Simulation summary

Within PBEsol, Ga1 Sb1 is found to have a Vickers hardness (empirical estimate) of 4.582 GPa, a longitudinal speed of sound in a polycrystal of 4.043 km/s, a transverse speed of sound in a polycrystal of 2.335 km/s and an elastic Debye temperature of 252.5 K. Measurements on it find a microindentation hardness of 4.48 GPa, a longitudinal speed of sound of 4.3 km/s, a transverse speed of sound of 2.52 km/s and a Debye temperature of 269 K (cubic, 300 K). cubic In1 N1 (F$\bar{4}$3m) was studied in PBE, where its Vickers hardness (empirical estimate) equals 7.603 GPa, its longitudinal speed of sound in a polycrystal equals 5.266 km/s, its transverse speed of sound in a polycrystal equals 2.776 km/s and its elastic Debye temperature equals 363.9 K. In the lab, In1 N1 (P63mc) shows a nanoindentation hardness of 8.8 GPa (295 K, nanoindentation on the basal faces) and a Debye temperature of 660 K (298 K). Within PET-OMAD-S+D3(BJ) (machine-learned potential), zinc-blende BP is found to have a Vickers hardness (empirical estimate) of 20.66 GPa, a longitudinal speed of sound in a polycrystal of 10.64 km/s, a transverse speed of sound in a polycrystal of 6.669 km/s and an elastic Debye temperature of 975.0 K. In the lab, it shows a microindentation hardness of 37 GPa (sphalerite, low-temperature form) and a Debye temperature of 985 K. cubic Ge1 Sn1 (F$\bar{4}$3m) was studied in SevenNet-l3i5 (machine-learned potential), where its Vickers hardness (empirical estimate) equals 2.349 GPa, its longitudinal speed of sound in a polycrystal equals 3.707 km/s, its transverse speed of sound in a polycrystal equals 1.683 km/s and its elastic Debye temperature equals 184.0 K. Within PET-OMat-S (machine-learned potential), SnSi7 (P-43m) is found to have a Vickers hardness (empirical estimate) of 7.671 GPa, a longitudinal speed of sound in a polycrystal of 7.014 km/s, a transverse speed of sound in a polycrystal of 4.137 km/s and an elastic Debye temperature of 486.7 K. Within rev-vdW-DF2, alpha-Sn (Fd$\bar{3}$m) is found to have a Vickers hardness (empirical estimate) of 2.992 GPa, a longitudinal speed of sound in a polycrystal of 3.371 km/s, a transverse speed of sound in a polycrystal of 1.939 km/s and an elastic Debye temperature of 191.7 K. As measured, it has a Debye temperature of 210 K (gray, calorimetric, low-temperature limit). As measured, Sn (I41/amd) has a Vickers hardness of 5 kgf/mm², a longitudinal speed of sound of 3300 m/s, or 3.3 km/s (293 K) and a transverse speed of sound of 1.67 km/s (polycrystal, 295 K). Within PBE, Ge is found to have a Vickers hardness (empirical estimate) of 6.733 GPa, a longitudinal speed of sound in a polycrystal of 4.854 km/s, a transverse speed of sound in a polycrystal of 2.971 km/s and an elastic Debye temperature of 339.1 K. Measurements on it find a microindentation hardness of 7.644 GPa, a longitudinal speed of sound of 5.5 km/s (single crystal), a transverse speed of sound of 3.2 km/s (cubic) and a Debye temperature of 374 K (compiled low-temperature limit).